Simulation summary

[r²SCAN] Cu₂Nb (P6/mmm, #191), cell parameters taken from NbAu₂ (remark: doubtful): 300 K lattice-scattering resistivity in the basal plane = 101.0 μΩ-cm, phonon-limited resistivity along the c axis at 300 K = 23.67 μΩ-cm, λ_e-ph = 0.383, 300 K electron mean free path = 4.634 nm
[HSE06+BSE] Si₄S₇O (P1, #1): lowest direct exciton binding energy = 0.576 eV, refractive index at 589 nm including excitonic effects = 2.431
[HSE12s+SOC] NbMo5PtAl (Pmm2): density of states within about 0.2 eV of the Fermi energy = 0.754 states/eV per atom
[MACE-MPA-0 (machine-learned potential)] Sn₂LaKO₆ (Imm2, #44): formation energy per atom = -2.25 eV per atom
[LAK] SnNi₃N (Pm-3m, #221), -1.5% equibiaxial strain in (111): density of states within about 0.2 eV of the Fermi energy = 0.584 states/eV per atom, strain energy per atom = 2.427 meV per atom, average in-plane stress (tensile positive) = -1.947 GPa
[MS1] B19 IrW, +1.5% (100) biaxial strain, out-of-plane dimension fixed: density of states within about 0.2 eV of the Fermi energy = 0.608 states/eV per atom, average electron speed at the Fermi level = 5.713 10⁵ m/s, strain energy per atom = 17.05 meV per atom, average in-plane stress (tensile positive) = 12.19 GPa
[r2SCAN+D3(BJ)-ATM] RhF₃ (rhodium trifluoride) (R-3c, #167): static dielectric constant = 6.7
[PBEsol] Cd₄ZnBeSe₆ (Cm, #8) (remark: without LO-TO splitting): highest Γ-point phonon frequency = 454 1/cm
[r²SCAN] HfTlS₂Cl (P2₁/m, #11), ε_[010] = +3%, uniaxial: static dielectric constant = 24.1
[SG4] Hg2SnSiAs4 (I-4), +2% biaxial strain in the (001) plane (remark: without LO-TO splitting): highest Γ-point phonon frequency = 359 1/cm
[HSE06] AlBiO₂S (P4mm, #99): theoretical direct band gap = 4.026 eV
[HISS] CaC2-type yttrium dicarbide, ε_[110] = -2%, uniaxial (remark: without LO-TO splitting): highest Γ-point phonon frequency = 1779 1/cm
[HSE06] GaInLi₂O₄ (I-4, #82), at 12 GPa: lowest ω_opt(Γ) (< 0 if imaginary) = 149.0 1/cm
[HSE06] Zn₂Zr₇HfMg₂ (I4mm, #107), [001] axis strained by +3%, remaining dimensions unchanged: density of states within about 0.4 eV of the Fermi energy = 0.602 states/eV per atom, strain energy per atom = 5.527 meV per atom, uniaxial tensile stress (negative in compression) = 2.215 GPa
[r²SCAN] Ta₂V (P-3m1, #164): electron-phonon resistivity at 300 K = 30.2 μΩ-cm
[HSE06] Ge₃Si₂ (I4₁/amd, #141): theoretical band gap = 0.94 eV [expt.: Si0.4Ge0.6 (alloy, amorphous): optical gap 1.41 eV (film, hydrogenated alloy)]
[mBEEF] VNb₂TiN₄ (Pmm2, #25): formation energy per atom = -1.28 eV per atom
[PBEsol] antifluorite magnesium silicide, +1.5% equibiaxial strain in (110): mean atomic volume = 21.6 Å³/atom [expt.: unstrained Mg2Si (Fm-3m): volume 21.34 Å³/atom (diffraction)]
[r²SCAN] InNa₃P₂ (Ibam, #72): lowest ω_opt(Γ) (< 0 if imaginary) = -29.42 1/cm, average ε_∞ = 6.632, long-wavelength index of refraction (isotropic average) = 2.575
[HSEsol] RuScBa₂O₆ (Fm-3m, #225) (remark: not the ground state): theoretical band gap = 1.73 eV
[HSE06] InFrO₂ (I-42d, #122), ε_[100] = -2%, uniaxial: theoretical direct band gap = 3.159 eV
[r²SCAN] MoZrN (P4/nmm, #129), at 16 GPa: lowest ω_opt(Γ) (< 0 if imaginary) = 143.1 1/cm
[PET-MAD-S 1.6 (machine-learned potential)] ScIn2GaN4 (C2/m), +1.5% biaxial strain in the (010) plane: strain energy per atom = 6.337 meV per atom, average in-plane stress (tensile positive) = 5.739 GPa
[TPSS] NbZrN₂ (P-6, #174): density of states within about 0.4 eV of the Fermi energy = 0.422 states/eV per atom